Simulation summary

With r2SCAN+rVV10, we obtain for Pb3S2F2 [R-3m, No. 166] a calculated Eg of 1.50 eV.

Calculations on Ta8Nb2Hg4C5 [P-3m1] with r2SCAN yield a calculated Eg of 0.00 eV.

Calculations on corundum-type Mg4Ta2O9 [P-3c1] with GW (G₀W₀@r2SCAN) yield a calculated Eg of 6.94 eV.

With HSE06, we obtain for TlIO4 [I41/a, No. 88] a calculated Eg of 2.89 eV.

With DD-r2SCANH with spin-orbit coupling, we obtain for TlMgP3O9 [P-6c2, No. 188] a calculated Eg of 6.94 eV.

In experiments on LaRhSi (P213), the band gap is 0 eV (cubic, a metal, no gap). Calculations on LaRhSi [P213, No. 198] with r2SCAN yield a calculated Eg of 0.00 eV.

Calculations on Be3Ga7AlI16 [P1, No. 1] with r2SCAN+rVV10 yield a calculated Eg of 2.51 eV.

With HSE06, we obtain for LiZnAlF6 [P-31c, No. 163] a calculated Eg of 8.57 eV.

As measured, NiPtSi (P-62m) has a band gap of 0 eV (metallic, no gap). With r2SCAN, we obtain for NiPtSi [P-62m, No. 189] a calculated Eg of 0.00 eV.

Calculations on CuSbTe2 [P63mc] with HSE06 yield a calculated Eg of 0.75 eV.

With HSE06, we obtain for NdCuOSe [P4/nmm, No. 129] (remark: 4f levels left out) a calculated Eg of 2.54 eV.

As measured, AlP (F-43m) has a band gap of 2.45 eV (300 K). With GW (G₀W₀@r2SCAN), we obtain for zincblende AlP (start: r²SCAN) a calculated Eg of 2.73 eV.

Experiment gives BaBi2O6 (P-31m) a band gap of 2.6 eV (powder, 295 K, diffuse reflectance). Calculations on BaBi2O6 [P-31m, No. 162] with optB86b-vdW yield a calculated Eg of 1.35 eV.

With HSE06, we obtain for K2HfCl6 [I4/m] a calculated Eg of 5.54 eV.

Calculations on ilmenite-type TlSbO3 [R-3, No. 148] with an optimally tuned hybrid with spin-orbit coupling yield a calculated Eg of 4.26 eV.

Calculations on Zr4As3Te2 [P-3m1] with PBEsol yield a calculated Eg of 0.00 eV.

Calculations on TiNiPt2 [I4/mmm] with PBE yield a calculated Eg of 0.00 eV.

With HSE06, we obtain for LiMg2MnH6 [Fm-3m, No. 225] a calculated Eg of 3.79 eV.

With r2SCAN, we obtain for Cr3GaB4 [Pmmm, No. 47] a calculated Eg of 0.00 eV.

Measurements on ThOSe (P4/nmm) find a band gap of 1.65 eV (single crystal, single-crystal optical absorption). Calculations on ThOSe [P4/nmm] with r2SCAN yield a calculated Eg of 1.23 eV.

Calculations on TiSiSe [P4/nmm, No. 129] with r2SCAN+rVV10 yield a calculated Eg of 0.00 eV.

With DD-r2SCANH with spin-orbit coupling, we obtain for CuHgIO6 [C2/m, No. 12] a calculated Eg of 2.72 eV.

With HSE06, we obtain for LiGaSnS4 [I-4, No. 82] a calculated Eg of 3.40 eV.

Calculations on ZrRhSb [F-43m] with HSE06 yield a calculated Eg of 1.55 eV.